First-principles data

HfV2O7 in Pmmn by r2SCAN+U → volume per atom 15 A^3/atom [experiment: HfV2O7 (Pa-3): volume = 16.77 Å³/atom (diffraction)]